Calculated properties

orthorhombic Cd₅Se₄Te in No. 71 was studied in DFT-PBEsol, where its calculated band-gap energy equals 0.0 eV. In experiments on CdSe0.8Te0.2 (alloy, P63mc), the band gap is 1.56 eV (film, optical absorption). Within PET-OMat-S (machine-learned potential), tetragonal SnHg₃Se₄ in No. 139 is found to have a Voigt–Reuss–Hill shear modulus of 18.72 GPa, an E_Hill of 50.24 GPa, a second-order elastic constant C11 of 83.82 GPa, a second-order elastic constant C12 of 35.32 GPa, a second-order elastic constant C13 of 41.25 GPa and a second-order elastic constant C33 of 74.05 GPa. Within DFT-PBEsol, Pb2WTiO6 in C2/m is found to have a ΔEf of -2.0 eV atom⁻¹. tetragonal calcium titanate in No. 140 (-1.5% uniaxial strain along [110]) was studied in r2SCAN+D3(BJ), where its mean atomic volume equals 11 Å³ per atom. As measured, unstrained CaTiO3 (I4/mcm) has a volume of 11.76 Å³/atom (298 K, diffraction).